DFT results

[GW (G₀W₀@r²SCAN)] Ag2SrTe2 (P-3m1): calculated E_g = 1.80 eV
[PET-OMat-S (machine-learned potential)] MnN3Sr3 (P6_3/m), -0.5% (0001) biaxial strain: average volume per atom = 19.4 Å^3/atom
[rVV10] C6H6N4O2 (P-1) (remark: doubtful: the cell isn't fully relaxed): average volume per atom = 9.1 Å^3/atom; vs experiment: volume 9.31 Å³/atom (153 K, diffraction)
[r2SCAN] Al2BiIn8P8Sb (Pm), +2% (010) biaxial strain: average volume per atom = 27.3 Å^3/atom
[r2SCAN] As2Ru2Sc (I4/mmm), in the ScRu2P2 lattice: DOS near E_F (about ±0.2 eV) = 0.370 states/eV per atom
[HSE06] NbSi4Ti2V (Pmmm), -1.5% (010) biaxial strain: calculated E_g = 0.00 eV
[PBEsol] Mg4NiPtS8 (C2/m), uniaxially strained by -0.8% along [100]: average volume per atom = 19.0 Å^3/atom
[SCAN] CsCl-type InTe, under 3 GPa pressure: DOS near E_F (about ±0.2 eV) = 0.594 states/eV per atom, average Fermi velocity = 8.133 10⁵ m/s